Simulation summary

* monoclinic MoO2 (space group P21/c): RPBE formation energy -1.74 eV/atom [expt.: formation enthalpy = -587.3 kJ/mol (monoclinic, 298 K)]
* M'-YTaO4 (space group P2/c): revPBE+D3 lattice constant a 5.120 Å, lattice constant b 5.464 Å, lattice constant c 5.314 Å, cell angle β 96.56 degrees [expt.: a = 5.109, c = 5.296 Å (powder, synchrotron X-ray diffraction, on the paper's own axes)]
* diamond cubic Si (space group Fd-3m): revPBE lattice constant a 5.493 Å [expt.: a = 5.431 Å (cubic (FCC lattice))]
* orthorhombic silver niobium oxide (space group Pbcm): vdW-DF-cx calculated band gap 1.58 eV [expt.: band gap = 2.8 eV (polycrystal, UV-vis absorption)]
* LiCa3OsO6 (space group R-3c): RPBE spin moment of Os 1.29 μB [expt.: ordered moment = 2.2 μB (for Os, neutron powder diffraction)]
* Ba3Ta2Se9 (space group P21/c), on the r2SCAN+rVV10 structure: HSE06 with spin-orbit coupling calculated least direct gap 1.89 eV [expt.: band gap = 1.6 eV (monoclinic Ba3TM2Se9 type, powder, 298 K, UV-vis diffuse reflectance)]
* zinc-blende gallium(III) antimonide (space group F-43m): vdW-DF3-opt2 elastic constant C33 73.9 GPa, elastic constant C44 37.1 GPa, elastic constant C66 37.1 GPa [expt.: C44 = 43.16 GPa (single crystal, 298 K)]
* bowieite (rhodium sesquisulfide): optB86b-vdW lattice constant a 8.499 Å, lattice constant b 6.011 Å, lattice constant c 6.156 Å [expt.: a = 8.462, b = 5.985, c = 6.138 Å (diffraction, on the paper's own axes)]
* Dy3Ga5O12 (space group Ia-3d): LDA (remark: 4f levels left out) calculated least direct gap 3.66 eV
* tellurantimony (antimony tritelluride), structure relaxed with r2SCAN+rVV10: r2SCAN+rVV10 with independent particles and r2SCAN+rVV10's gap electronic permittivity 42.1 [expt.: electronic permittivity = 51 (in the basal plane)]
* gold monoiodide (space group P4_2/ncm): LDA volume 29.2 Å³/atom [expt.: volume = 32.48 Å³/atom (diffraction)]
* LuMnO3 (space group P63cm): optB88-vdW formation energy -2.92 eV/atom
* Tl2TeI6 (space group P2_1/c): BLYP (remark: it relaxed far from the starting structure) formation energy -0.41 eV/atom
* sulfate of potash (space group Pnma): r2SCAN+rVV10 elastic constant C33 68.6 GPa, elastic constant C44 17.3 GPa, elastic constant C66 23.0 GPa
* perovskite praseodymium scandium oxide: LDA formation energy -3.81 eV/atom
* chalcopyrite copper gallium disulfide: PBEsol, under hydrostatic pressure bulk modulus 88 GPa [expt.: bulk modulus = 96 GPa (gallite, isothermal, static compression)]
* chalcopyrite lithium indium ditelluride (space group I-42d): LDA volume 31.1 Å³/atom
* Zr2Co (space group I4/mcm): revTPSS spin moment of Zr 0.00 μB, spin moment of Co 0.00 μB
* tetragonal Mn2Sb (space group P4/nmm): HSE06 spin moment of Mn 4.56 μB [expt.: ordered moment = 2.13 μB (single crystal, for Mn, single-crystal neutron diffraction extrapolated to 0 K)]
* gadolinium orthovanadate (space group I4_1/amd): r2SCAN, Reuss's bound at 300 K bulk modulus 129 GPa [expt.: bulk modulus = 114.6 GPa (powder, ultrasonic measurements)]
* Cs2PdSe8 (space group I4_1/acd): MS2 formation energy -0.55 eV/atom
* rock-salt NaCl (space group Fm-3m): r2SCAN+rVV10 (remark: without LO-TO splitting) highest zone-center phonon 184 cm-1 [expt.: NaCl (Fm-3m): highest zone-centre phonon = 164 cm⁻¹ (film, far-infrared transmission)]
* Bi2Ge3O9 (space group P6_3/m): revPBE volume 16.8 Å³/atom [expt.: volume = 14.86 Å³/atom (diffraction)]
* Ba2CuTeO6 (space group C2/m): PBEsol spin moment of Cu 0.53 μB
* NaInTe2 (space group I4/mcm), structure relaxed with r2SCAN+rVV10: DD-RSH-CAM with spin-orbit coupling calculated least direct gap 1.75 eV
* rutile manganese difluoride (space group P4_2/mnm): PBE+U isotropic shear modulus 27.9 GPa, isotropic Young's modulus 74.9 GPa, isotropic Poisson's ratio 0.342, elastic constant C11 91.6 GPa, elastic constant C12 70.1 GPa, elastic constant C13 63.2 GPa [expt.: shear modulus = 31.65 GPa (rutile, 300 K, Hill average of single-crystal constants, pulse ultrasonic), Poisson's ratio = 0.346 (rutile, 298 K, Hill average from single-crystal elastic constants, ultrasonic pulse), C11 = 105 GPa (single crystal, 200 K, ultrasonic velocity), C12 = 78 GPa (rutile, single crystal, resonance frequency), C13 = 70.9 GPa (rutile, single crystal, ultrasonic light diffraction)]
* zinc-blende gallium(III) phosphide (space group F-43m): r2SCAN (remark: without LO-TO splitting) highest zone-center phonon 360 cm-1 [expt.: highest zone-centre phonon = 365 cm⁻¹ (zincblende, quoted experimental phonon frequency)]
* TmPO4 (space group I41/amd): vdW-DF2 lattice constant a 6.936 Å, lattice constant c 6.106 Å [expt.: a = 6.822, c = 5.98 Å (zircon, powder XRD)]
* ScCu2 (space group I4/mmm): HSE06 volume 15.2 Å³/atom
* orthorhombic gadolinium orthoaluminate: B3LYP calculated least direct gap 7.24 eV [expt.: optical gap = 7.08 eV (host exciton energy)]
* FeSi-type PdGa: HSE06 volume 14.9 Å³/atom [expt.: volume = 14.68 Å³/atom (295 K, diffraction)]
* chalcopyrite copper gallium selenide: vdW-DF2 formation energy -0.49 eV/atom [expt.: formation enthalpy = -316.6 kJ/mol]